| Formula | Space group | lab value | Functional | Result |
|---|---|---|---|---|
| LiNdSeTe₅ | Pmmn | - | vdW-DF3-opt2 | crystallographic density Dx 6.15 g/cm³; formation energy with respect to competing phases 64 meV/atom; electronic density of states at the Fermi level N(EF) 0.31 per eV per atom |
| BCr₃O₆ | Pnma | volume 9.14 Å³/atom (diffraction) | r2SCAN+U | volume 9.2 A^3/atom |
| C₃Ca₂MgO₉ | P3̄c1 | - | Boltzmann equation in r2SCAN | Wigner coherence term as a fraction of the total lattice thermal conductivity at room temperature (r2SCAN, Boltzmann transport) 21.00 %; ratio of largest to smallest principal lattice thermal conductivity at room temperature from the phonon Boltzmann equation at the r²SCAN level 1.07; lowest directional κL at room temperature (r2SCAN, phonon BTE) 3.07 W/(m K); average relative linewidth ⟨Γ/ω⟩ at room temperature from the r2SCAN phonon Boltzmann equation 3.00 %; average lattice thermal conductivity at room temperature (r2SCAN) 3.22 W/(m K) |
| GeO₁₅Ti₄V₂ | C2/c | - | r2SCAN+U | incompressibility 186 GPa |
| AlGaTe₅ | Cm | - | r2SCAN+rVV10 | theoretical Kane energy EP of the lowest direct interband transition 0.15 eV |
| Ca₄CrO₁₂RhV₂ | P1̄ | - | r2SCAN+U, with HSE06's ε∞ | ω_max(Γ) with LO–TO splitting 789 1/cm; maximum refractive index n over all polarization directions 2.63 |
| As₄Cs₂Fe₃Mn | C222 | - | r²SCAN | theoretical band gap Eg 0.00 eV |
| CuZnTa2O7 | Pc | - | r2SCAN+U | theoretical minimum direct band gap 2.07 eV |